Simulation summary

compound & symmetry & system & functional & remark & result & experimental value \\
\hline
B2 LuAu & Pm-3m & - & DFT-PBE & - & a-axis length 3.526 Å; density 14.09 g/cm^3; average nearest-neighbor distance 3.053 Å & a = 3.495 Å (CsCl type, 298 K) \\
NbSi$_3$C$_4$ & No. 156 & - & PET-MAD-S 1.6 (machine-learned potential) & - & compression modulus 207 GPa & - \\
Nb$_3$TaAs$_2$P$_2$ & No. 25 & +2.4% uniaxial strain along [001] & DFT-PBEsol & - & electronic DOS in a window of about ±0.2 eV centered on the Fermi energy 0.173 states/eV per atom; strain-induced change in total energy 5.342 meV per atom; uniaxial stress (tension positive) 4.362 GPa & - \\
wurtzite gallium nitride & No. 186 & +1.5% biaxial strain in the (0001) plane & Tersoff (force field) & - & volume 11.6 Å³ per atom & unstrained GaN (P63mc): volume = 11.52 Å³/atom (diffraction) \\
TiZrBa$_2$O$_6$ & No. 25 & started as Pm & DFT-PBE & - & calculated bandgap 2.36 eV & TiZrBa2O6 (alloy, Pm-3m): band gap = 3.3 eV (diffuse reflectance) \\
lanthanum hexaboride (LaB$_6$) & No. 221 & at 8 GPa & DFT-r2SCAN & - & electronic DOS in a window of about ±0.2 eV centered on the Fermi energy 0.117 states/eV per atom & - \\
WGeSiO$_6$ & No. 3 & - & DFT-PBEsol & doubtful: it includes the strain energy of another functional's geometry & heat of formation -1.85 eV/atom & - \\
zinc sulfide (ZnS) & No. 194 & - & PET-OMat-S (machine-learned potential) & - & volume 25.6 Å³ per atom & ZnS (4-layer polytype, P63mc): volume = 19.81 Å³/atom (diffraction) \\
MgCu$_4$Si & No. 187 & at 10 GPa & DFT-PBE & - & electronic DOS in a window of about ±0.2 eV centered on the Fermi energy 0.144 states/eV per atom & - \\
In3Al3N5P & P3m1 & - & r2SCAN0 & - & calculated lowest direct band-gap energy E$_{dir}$ 0.586 eV & - \\
Co3NiSi4 & R3 & +3% biaxial strain in the (0001) plane, other dimensions held & WC & - & electronic DOS in a window of about ±0.2 eV centered on the Fermi energy 0.411 states/eV per atom; strain-induced change in total energy 30.59 meV per atom; average in-plane stress (tensile positive) 13.99 GPa & - \\
Sn$_2$CdPbS$_4$ & No. 12 & -1.5% biaxial strain in the (100) plane & MACE-MPA-0 (machine-learned potential) & - & volume 25.0 Å³ per atom & - \\
MnSiO4 & Cmmm & - & DFT-PBE & - & maximum local spin moment 2.563 μ_B & - \\
CrVP$_8$ & No. 5 & - & AM05 & - & heat of formation -0.39 eV/atom & - \\
SnGe$_3$ & No. 115 & +2% biaxial strain in the (110) plane & DFT-PBE & - & volume 28.1 Å³ per atom & - \\
B$_3$Sb$_2$As & No. 44 & - & DFT-r2SCAN & - & calculated lowest direct band-gap energy E$_{dir}$ 1.445 eV & - \\
anatase-type zirconia & No. 141 & -3% biaxial strain in the (110) plane & DFT (LDA) & - & calculated bandgap 3.75 eV & ZrO2 (phase not stated): band gap = 5.8 eV (gate oxide) \\
ZnMgO$_2$ & No. 156 & +1.5% uniaxial strain along [0001] & GLLB-SC & - & calculated lowest direct band-gap energy E$_{dir}$ 3.581 eV & ZnMgO2 (alloy, P63mc): band gap = 4.5 eV (film) \\
Sn$_3$TiS$_6$Se$_2$ & No. 8 & - & PET-MAD-S 1.6+D3(BJ) (machine-learned potential) & - & compression modulus 47 GPa & - \\
fluorite-type silica & - & - & PET-OMat-S (machine-learned potential) & - & volume 8.0 Å³ per atom & SiO2 (P3221): volume = 12.55 Å³/atom (diffraction) \\
Rh4CoAl3 & P3m1 & - & DFT-r2SCAN & doubtful: it includes the strain energy of another functional's geometry & heat of formation -0.50 eV/atom & - \\
GaY2BP4 & Pm & - & DFT-PBEsol & - & heat of formation -0.70 eV/atom & - \\
GeBiInTe4 & I-4m2 & - & MACE-MPA-0 (machine-learned potential) & - & volume 32.3 Å³ per atom & - \\
cubic lead hafnate & No. 221 & - & DFT-PBEsol & - & lowest optical phonon frequency at Γ (imaginary shown as negative) -111.8 1/cm & - \\
HZO (HfZrO$_4$) & No. 115 & - & AM05 & - & calculated bandgap 4.15 eV & - \\
willemite-II Si3N4 & I-43d & - & r2SCANh & - & calculated bandgap 5.51 eV & Si3N4 (amorphous): band gap = 5.0 eV (approximate value) \\
Al3GaO6 & Cm & -3% biaxial strain in the (010) plane & PBE+D3(BJ) & - & average electron effective mass 0.38 m0 & - \\
ZrCaTe$_3$ & No. 194 & - & PW91 & - & calculated bandgap 0.00 eV & - \\
Fe$_3$MnLu$_2$ & No. 156 & - & DFT-PBE & - & a-axis length 5.050 Å; c-axis lattice parameter 8.223 Å & - \\
SiHfSe$_4$ & No. 65 & - & DFT-PBEsol & - & electronic DOS in a window of about ±0.2 eV centered on the Fermi energy 0.179 states/eV per atom & - \\
GeSiAs2Cl2 & C2 & - & PBE+D3 & - & average electron effective mass 0.64 m0 & - \\
rutile titanium dioxide & - & -0.75% biaxial strain in the (001) plane & DFT-PBE & - & volume 10.6 Å³ per atom & unstrained TiO2 (P42/mnm): volume = 10.39 Å³/atom (diffraction) \\